non-crystalline Si₃N₄ with 4.3 surface NH₂ and 4.3 surface NH per square nanometer, tetrakis(tert-butoxo)hafnium adsorbed on a full inhibitor layer of acetic acid (bound by AcOH + NH2* → C2H3O2* + NH3; 4.3 per nm²), 1.16 nm² cell, gas at 10 Pa by transition-state theory on r2SCAN+rVV10 (remark: not checked against measurements; crowded by its periodic images; one patch of a glass that a learned potential made; the slab has a lower form; with estimated vibrations) => log₁₀ of the equilibrium fractional surface coverage of the undissociated molecule at 250 °C, reactions excluded -8.6
gas-phase dissociative ionization e⁻ + Y(vinyl)Cl2 → Y(vinyl)Cl⁺ + Cl + 2 e⁻ by r2SCAN-D4//ωB97X-D3(BJ) (remark: not checked against measurements) => 0 K thermochemical limit for the reaction 11.27 eV
4H-SiC, B_C-V_C, in its lowest form at each charge by r2SCAN (remark: not checked against measurements) => lowest eigenvalue of the elastic dipole tensor in charge state 0 (positive for lattice expansion) -2.4 eV, P_2 (q = 0), elastic dipole tensor eigenvalue with P_1 ≤ P_2 ≤ P_3 (positive for expansion) 3.1 eV, largest eigenvalue of the defect force-dipole tensor at charge 0 (positive when the defect expands the lattice) 14.8 eV
substitutional Zr at the Mo site 3.1 Å below the Si-terminated (112) surface of tetragonal MoSi₂ by RPBE on rescaled rev-vdW-DF2 geometries (remark: the same calculation in rev-vdW-DF2 missed its lab check on pure metals) => substitutional energy of Zr at the Mo site (μ_Zr and μ_Mo from the pure solids) 0.74 eV, energy change on moving the impurity to this site from an equivalent site 5.0 Å below the surface -0.44 eV
amorphous InZnO_x (In/Zn = 5/1), In atom (bonded to 6 O at 2.13 to 2.31 Å), defect-free, quenched sample 1 by LAK on r2SCAN geometries (remark: such values missed their lab check, which had only other elements; a learned potential made the glass) => QCC C_Q for In-115 -23 MHz
single Cl-for-O substitution in an amorphous oxide with cation composition In:Ga:Zn = 1:3:6, at an O site originally bonded to In at 2.12 Å, Zn at 2.15 Å, In at 2.29 Å, In at 2.41 Å by HSE06 (relaxed in HSE06) (remark: a learned potential made the glass; not checked against measurements; one site in one model; includes a lasting rearrangement of the glass) => (+/−) thermodynamic transition level below the conduction band edge 0.19 eV
amorphous InGaZnO4, Ga atom (bonded to 4 O; 3.40 Å from the defect) at interstitial H (charge -1; as H on metal; nearest metals In at 1.9 Å, In at 2.2 Å, Ga at 2.6 Å, Ga at 2.6 Å and Zn at 2.8 Å) by r2SCAN (remark: not checked against measurements; a learned potential made the glass; usually not the lowest form at this charge; without the cell's charged background, about 0.2 eV higher per unit of positive charge; with the core hole its sign may differ) => initial-state Ga 1s core-level binding energy shift relative to the Ga average in the defect-free film 0.08 eV, Ga 1s binding energy shift in the initial-state approximation, relative to the same atom without the defect -0.01 eV
wurtzite Al₀.₇₅Sc₀.₂₅N with Be on 6.25% of the cation sites and compensating vacancies on 2.08% of the N sites, stress-free, one quasi-random Al33Sc12Be3N47 cell by r2SCAN+rVV10 => piezoelectrically stiffened longitudinal sound velocity along the c axis 9.33 km/s
otherwise H-covered Si(110), reaction Si2Cl6(g) → SiCl3* + SiCl3* (dissociative adsorption) at two bonded surface atoms (bare Si and bare Si), 1.25 nm² cell by r2SCAN+rVV10 => post-step minus pre-step surface dipole moment per cell (outward positive, any released gas excluded) -0.27 e Å
wurtzite GaN with Gd on 33.3% of the cation sites, (0001) film at +1% biaxial strain, one quasi-random Ga32Gd16N48 cell, single domain by r2SCAN (remark: the same calculation in r2SCAN+rVV10 missed its lab check) => d33,f along the film normal 8.04 pm/V
Ba-Sn compound Ba₃Sn₅ in Cmcm, No. 63, r2SCAN structure, axes b < a < c by r2SCAN => Fermi velocity averaged over the Fermi surface 3.68 ×10⁵ m/s
reaction Ti(CH3CH(CH3)O)* → Ti(CH3C(CH3)O)* + H* on N/Ti-terminated TiN(100) by r2SCAN+rVV10//rev-vdW-DF2 (remark: this method puts whole depositions too far uphill) => ΔE_rxn (species adsorbed separately) 0.97 eV
CrB-type ZrAl by optB88-vdW//rev-vdW-DF2 => formation energy per atom -0.47 eV atom⁻¹ [observed: formation enthalpy = -106 kJ/mol (Knudsen effusion)]
vacant O site near the junction of HfSiO₄ with the (001) surface of Si, 0.4 Å into the amorphous HfSiO4 from interface 1, the upper (001) face of Si against HfSiO4, at a site bonded to 1 Hf + 1 Si by HSE06 (remark: one site in one model; one charge is only metastable; this method missed its lab check) => +1/0 trap level above the silicon valence band edge -0.04 eV, distance of the (+1/0) trap level below E_C of Si 1.16 eV, trap energy E_T − E_V for the +1/0 transition, with respect to the a-HfSiO₄ valence band 2.73 eV, thermodynamic transition level (+1/0), energy below the conduction band minimum of amorphous HfSiO₄ 3.17 eV
clean (110) surface of tungsten, C atom (bonded to O and Mo, and to 3 W of the surface; one of 3 alike) of intact adsorbed Mo(CO)6, coverage 0.88 per nm² by r2SCAN ΔSCF on r2SCAN+rVV10 geometries (remark: not checked against measurements; at best metastable, as a reacted form is lower) => C 1s core-level shift (work function of the adsorbate-free surface added) with respect to C bound to O and Mo in gaseous molybdenum hexacarbonyl -3.98 eV, initial-state part of the C 1s shift (relative to C bonded to O and Mo in gaseous hexacarbonylmolybdenum, after adding the adsorbate-free surface's work function) -0.50 eV, final-state (screening) part of the C 1s shift (relative to C bonded to O and Mo in gaseous hexacarbonylmolybdenum, after adding the adsorbate-free surface's work function) -3.48 eV
amorphous phase of In-Ga-Zn-O with 4:1:1 cation stoichiometry, In atom (bonded to 6 O; 2.62 Å from the defect) at interstitial H (charge -1; as a hydroxyl; nearest metals Zn at 2.2 Å, In at 2.4 Å, In at 2.6 Å, Ga at 2.7 Å and Zn at 3.2 Å) by HSE06 on r2SCAN geometries (remark: such values missed their lab check, which had only other elements; a learned potential made the glass; the structure isn't a minimum in HSE06; metals trap two of the electrons, and in HSE06 such forms are almost never as stable as charge +1; includes a lasting rearrangement of the glass) => QCC C_Q for In-115 -169 MHz
Ru deposition on an Ru(0001) substrate by thermal ALD with sequential exposures to Ru(2,3-dimethyl-1,3-butadiene)(CO)₃ and H₂O, doses: 10 Pa for 2 s then 100 Pa for 10 s, with 5 s purges, dmbd: 2,3-dimethylbutadiene by a mean-field microkinetic model on r2SCAN+rVV10//rev-vdW-DF2 (worse than guessing on published processes) (remark: this model missed its lab check; the model has no sink for the precursor's carbon, so any that stays limits growth) => minimum temperature of the ALD window, scanned from 50 to 400 °C 325 °C
bare Mo(110), surface Mo atom (bonded to 10 Mo, and to 2 C and W of the adsorbate; 0.1 Å above the adsorbate-free surface's top heavy atom) beside the adsorbed product of the step W(CO)6 → W(CO)5* + CO*, coverage 0.89 per nm² by r2SCAN+rVV10 (remark: the product may have lower forms) => smallest bond length d(Mo–Mo) 2.60 Å, longest Mo-Mo bond distance 3.40 Å, length of the shortest molybdenum–carbon bond to the adsorbate 2.14 Å, distance from Mo to its farthest bonded C neighbour in the adsorbate 2.20 Å, surface–adsorbate Mo–W bond length 2.63 Å
free pair of neutral silicon and copper atoms, lowest electronic state found, spin-unrestricted by scalar-relativistic LDA (remark: unlike r2SCAN's) => number of unpaired electrons (n_α − n_β) at r = 0.7 Å 1, number of unpaired electrons (n_α − n_β) at r = 1.4 Å 1
electron-attachment-induced fragmentation of vapor-phase HfClBr₂ into HfClBr⁻ and neutral Br by B2GP-PLYP-D3(BJ)//ωB97X-D3(BJ) (remark: not checked against measurements) => 0 K thermochemical limit for the reaction 3.17 eV
CHC/RuAl(100) adlayer system with Al termination, 1.07 nm² cell by rev-vdW-DF2 => work function at an adsorbate density of 5.6 nm⁻² 3.71 eV, mean net charge per adsorbate from Bader analysis, coverage 5.6 per nm² -1.79 e, work function at an adsorbate density of 7.4 nm⁻² 3.71 eV, mean net charge per adsorbate from Bader analysis, coverage 7.4 per nm² -1.79 e, work function at an adsorbate density of 8.4 nm⁻² 3.25 eV, mean net charge per adsorbate from Bader analysis, coverage 8.4 per nm² -1.64 e
aluminum nitride (AlN), Znᵢ defect, neutral, 1e20 defects/cm³ by HSE06 (partly with r2SCAN force constants) + T-matrix and Boltzmann transport (remark: the same calculation in r2SCAN missed its lab check) => average inverse phonon lifetime due to defects at 2 THz 3.2 ns⁻¹, average inverse phonon lifetime due to defects at 3 THz 23 ns⁻¹, average inverse phonon lifetime due to defects at 4 THz 170 ns⁻¹, average inverse phonon lifetime due to defects at 6 THz 160 ns⁻¹, average inverse phonon lifetime due to defects at 8 THz 160 ns⁻¹, average inverse phonon lifetime due to defects at 12 THz 190 ns⁻¹
CO₂(ads) → CO(ads) + O(ads) on Al-terminated Al₃Ta(110) by harmonic transition-state theory on RPBE//rev-vdW-DF2 (remark: the saddle has no imaginary mode on a rigid slab) => log10 of the forward rate constant in s⁻¹ at 200 °C 11.3, log10 of the forward rate constant in s⁻¹ at 300 °C 11.6, log10 of the forward rate constant in s⁻¹ at 400 °C 11.8, log10 of the reaction probability per gas-surface collision at 300 °C -3.4
amorphous SiO₂ surface with an OH density of 4.1 nm⁻², reaction [C2H3O2]* + Mo(NtBu)2(NMe2)2 → NMe2* + [C2H3O2]Mo(NtBu)2(NMe2) (Mo(NtBu)2(NMe2)2 = bis(tert-butylimido)bis(dimethylamido)molybdenum) at a full inhibitor layer of acetic acid (bound by AcOH + OH* → C2H3O2* + H2O; 3.4 per nm²), less one molecule per cell,, 1.45 nm² cell, gas at 10 Pa by transition-state theory on ωB97M-V//r2SCAN+rVV10 (remark: not checked against measurements; an unconfirmed saddle; one patch of a glass that a learned potential made; the slab has a lower form; with estimated vibrations) => log10 of the surface reaction rate constant relative to the adsorbed state, k in s⁻¹, T = 250 °C 4.2
gaseous TiF(OH)2, name: fluorodihydroxotitanium by PBE0-D3(BJ)//ωB97X-D3(BJ) (remark: not checked against measurements) => vertical IP 8.31 eV, AIE 7.94 eV, VEA 0.04 eV, adiabatic electron affinity EA_ad 0.29 eV, vertical photodetachment energy of the anion 0.84 eV
gaseous WF, name: tungsten monofluoride by binary-encounter-Bethe (BEB) theory on Hartree-Fock orbitals with an ωB97M-V threshold (remark: not checked against measurements; its ionization threshold is unsure; Hartree-Fock's electronic state may differ from DFT's) => maximum total electron ionization cross section σ_max 6.64 Å², position of the maximum in the electron ionisation cross-section 73 eV
Ta single atom on defective free-standing 1H-WSe₂ monolayer with one missing W atom, where it lands from below by r2SCAN+rVV10 (remark: the spin state depends on the k-mesh) => Ta magnetic moment (Hirshfeld) 0.06 Bohr magnetons, net magnetic moment (spin) 1 Bohr magnetons
free pair of neutral aluminum and iridium atoms, lowest electronic state found, head-on collision, by centre-of-mass energy by scalar-relativistic ωB97M-V (remark: not checked against measurements; lacks spin-orbit coupling, which matters here) => r_min at 1 eV 1.705 Å, r_min at 3 eV 1.636 Å, r_min at 10 eV 1.481 Å, r_min at 30 eV 1.278 Å, r_min at 100 eV 1.025 Å
the aqueous cleavage of the Si-Si bond of Si(SiH3)(OH)2-SiH3 (a cluster model of silicon) by HF with HCl, 3 further explicit waters, etchant at 1 mol/L, its parts already together, associative path by PBE0-D3(BJ)/SMD//B3LYP-D4 (remark: this method missed its lab check) => maximum Gibbs energy rise from the reactants or any minimum to a later transition state at 25 °C 92.0 kJ/mol, log10 of the pseudo-first-order Eyring rate constant per bond in s⁻¹ at 25 °C and 1 mol/L preassociated etchant -3.3
gaseous Zn(OEt)⁻, singlet, anion of: ethoxozinc by ωB97X-D3(BJ) => Hirshfeld charge on Zn -0.36 e, net Hirshfeld charge on the ethoxide ligand -0.64 e
gaseous Sb(vinyl)2, name: divinylantimony by binary-encounter-Bethe (BEB) theory on Hartree-Fock orbitals with an ωB97M-V threshold (remark: not checked against measurements) => total electron-impact ionization cross section at 50 eV 14.0 Å², total electron-impact ionization cross section at 70 eV 14.3 Å², total electron-impact ionization cross section at 100 eV 13.5 Å², total electron-impact ionization cross section at 200 eV 10.3 Å², total electron-impact ionization cross section at 500 eV 5.85 Å², total electron-impact ionization cross section at 1000 eV 3.50 Å²
amorphous phase of In-Ga-Zn-O with 5:1:6 cation stoichiometry, O atom (bonded to 2 In and 2 Zn; 3.10 Å from the defect) at interstitial H (charge -1; as a hydroxyl; nearest metals Zn at 2.4 Å, Zn at 2.5 Å, In at 2.7 Å, Zn at 2.9 Å and Zn at 3.3 Å) by r2SCAN (remark: such values missed their lab check; a learned potential made the glass; it may ionize in a larger cell; metals trap two of the electrons, and in HSE06 such forms are almost never as stable as charge +1; the sign means little, as η is near 1) => ¹⁷O quadrupolar coupling constant C_Q -0.95 MHz, asymmetry η_Q of the quadrupole coupling tensor 1